Within r2SCAN, ordered Hf0.5Zr0.5N [C2/m] is found to have a unit-cell parameter a of 12.19 Å, a length of lattice vector b of 3.161 Å, a c of 5.477 Å, a ρ of 10.48 g cm⁻³, an avg. NN distance rNN of 2.263 Å and an angle between the a and c axes of the conventional cell of 116.7 degrees.

Within r2SCAN, Nb5CN4 [R-3m] (at 6 GPa) is found to have a unit-cell parameter a of 3.117 Å, a c of 38.03 Å, a ρ of 8.290 g cm⁻³, an avg. NN distance rNN of 2.184 Å, a shortest C nearest-neighbour distance of 2.166 Å and a longest C–X distance (X = first-shell neighbor) of 2.166 Å.

TiPS3 [R-3] (biaxial ε∥ = -1%, (0001) plane) was studied in PBE+D3(BJ), where its unit-cell parameter a equals 5.803 Å, its c equals 18.40 Å, its ρ equals 3.249 g cm⁻³, its avg. NN distance rNN equals 2.137 Å, its shortest P nearest-neighbour distance equals 2.052 Å and its longest P–X distance (X = first-shell neighbor) equals 2.207 Å.

Lu4Ti3O12 [R-3] was studied in r2SCAN, where its unit-cell parameter a equals 5.381 Å, its c equals 25.31 Å, its ρ equals 8.128 g cm⁻³, its avg. NN distance rNN equals 1.994 Å, its shortest Ti nearest-neighbour distance equals 1.925 Å and its longest Ti–X distance (X = first-shell neighbor) equals 2.015 Å.

Within PBEsol, aluminum ruthenium iron oxide (Al2RuFeO6) [R3] (remark: doubtful) is found to have a unit-cell parameter a of 4.932 Å, a c of 13.33 Å, a ρ of 5.445 g cm⁻³, an avg. NN distance rNN of 1.895 Å, a shortest O nearest-neighbour distance of 1.857 Å and a longest O–X distance (X = first-shell neighbor) of 2.086 Å.

Within PBEsol, copper zinc oxide (Cu2ZnO4) [I4_1/amd] is found to have a unit-cell parameter a of 5.400 Å, a ρ of 5.575 g cm⁻³ and an avg. NN distance rNN of 1.848 Å.

NaBH8O7 [P-1] (biaxial ε∥ = +2%, (001) plane) was studied in PBE+D3(BJ), where its unit-cell parameter a equals 6.747 Å, its length of lattice vector b equals 7.121 Å, its c equals 7.161 Å, its ρ equals 1.760 g cm⁻³, its avg. NN distance rNN equals 1.153 Å and its shortest H nearest-neighbour distance equals 0.978 Å. Experiment gives NaBH8O7 (P-1) a = 6.837 Å (single crystal, single-crystal X-ray diffraction, on the paper's own axes). Experiment gives unstrained NaBH8O7 (P-1) a density of 1.7 g/cm³.

Within PBEsol, B1 hafnium(IV) carbide (pressure: 10 GPa) is found to have a unit-cell parameter a of 4.550 Å, a ρ of 13.44 g cm⁻³, an avg. NN distance rNN of 2.275 Å, a shortest C nearest-neighbour distance of 2.275 Å, a longest C–X distance (X = first-shell neighbor) of 2.275 Å and a ΔV/V0 of -3.578 %. When HfC (Fm-3m) at ambient pressure is measured, a = 4.64 Å (powder, X-ray diffraction) and the density is 12.6 g/cm³ (298 K).